DFT results

* FeO6Y3 [#36]: GGA-PBE cell volume per atom 14 Å³/atom
* Br3RbRu [#221], no spin: r²SCAN+rVV10 cell volume per atom 27 Å³/atom
* CoTa2 [#140]: r²SCAN cell volume per atom 15 Å³/atom [measured: volume = 15.49 Å³/atom (diffraction)]
* Ag2BaC4 [#191]: r²SCAN+rVV10 cell volume per atom 19 Å³/atom
* BeLi4O3 [#20]: r²SCAN cell volume per atom 8 Å³/atom
* VIr3 [Pm-3m]: GGA-PBE cell volume per atom 14 Å³/atom [measured: volume = 13.85 Å³/atom (diffraction)]
* H6La2Rb3 [#164]: GGA-PBE cell volume per atom 24 Å³/atom
* RbAg3S2 [P-3m1]: r²SCAN cell volume per atom 29 Å³/atom [measured: RbAg3S2 (C2/m): volume = 23.08 Å³/atom (diffraction)]